Simulation summary

r²SCAN predicts that La2MoSiO8 [P21/c] has a volume of 13.4 Å³/atom.

r²SCAN predicts that barium strontium tungsten nitride (BaSr2WN4) [Pmn21, no. 31] has a volume of 20.4 Å³/atom.

r²SCAN gives scandium ruthenium silicide (Sc2Ru3Si5) [Ibam, no. 72] a volume of 15.3 Å³/atom.

r²SCAN+rVV10 gives CH3ClN4O4 [P21/c, no. 14] a volume of 10.2 Å³/atom. When it is measured, the volume is 10.78 Å³/atom (200 K, diffraction).

r²SCAN predicts that LaMgGe2 [Pnma] has a volume of 22.9 Å³/atom.

r²SCAN predicts that Co1 I1 In2 O8 [Cmmm, no. 65] has a volume of 11.9 Å³/atom.

r²SCAN gives BaCaSc2F10 [I4/mmm] a volume of 12.4 Å³/atom.

r²SCAN+rVV10 gives Cl1 Li1 O2 Te1 [P21/m, no. 11] a volume of 17.0 Å³/atom.

r²SCAN predicts that ZnIn5 intermetallic [Cmmm, no. 65] has a volume of 24.6 Å³/atom.

r²SCAN predicts that PdAgAuAl intermetallic [P4mm, no. 99] has a volume of 15.9 Å³/atom.

r²SCAN+rVV10 predicts that Cl12 Rb4 Rh1 S1 [P4/mmm, no. 123] has a volume of 26.0 Å³/atom.

r²SCAN gives yttrium manganese iridium silicide (YMnIrSi2) [I-4m2, no. 119] a volume of 16.3 Å³/atom.

r²SCAN+rVV10 predicts that zinc indium tin antimonide (ZnIn2SnSb4) [I-42m, no. 121] has a volume of 32.9 Å³/atom.

r²SCAN gives Na5Au3 intermetallic [I4/mcm, no. 140] a volume of 23.1 Å³/atom.

r²SCAN+rVV10 gives C10H11NO4 [P-1, no. 2] a volume of 8.9 Å³/atom.

r²SCAN predicts that B1 K1 O4 Si1 [P31c, no. 159] has a volume of 11.6 Å³/atom.

r²SCAN predicts that Ca3ScPd4 intermetallic [P4/mmm, no. 123] has a volume of 20.6 Å³/atom.

r²SCAN gives Rb2LiLa(BO3)2 [P21/c] a volume of 15.0 Å³/atom. When it is measured, the volume is 15.03 Å³/atom (296 K, diffraction).

r²SCAN predicts that Hf8FeZn2 intermetallic [C2/m, no. 12] has a volume of 19.6 Å³/atom.

r²SCAN+rVV10 predicts that At6 Cs2 Na1 Pu1 [Fm-3m, no. 225] has a volume of 49.5 Å³/atom.

r²SCAN gives cesium bismuth oxide (Cs6Bi4O9) [P-1, no. 2] a volume of 25.7 Å³/atom. Measurements on it find a volume of 24.97 Å³/atom (diffraction).

r²SCAN predicts that Bi1 I1 Ni1 O6 [P-31c, no. 163] has a volume of 12.9 Å³/atom.

r²SCAN+rVV10 predicts that thallium actinium sulfide (Tl5AcS4) [C2/m, no. 12] has a volume of 30.0 Å³/atom.

r²SCAN+U gives B7 Br1 Co3 O13 [F222, no. 22] a volume of 9.2 Å³/atom. As measured, B7 Br1 Co3 O13 (Pca21) has a volume of 9.26 Å³/atom (diffraction).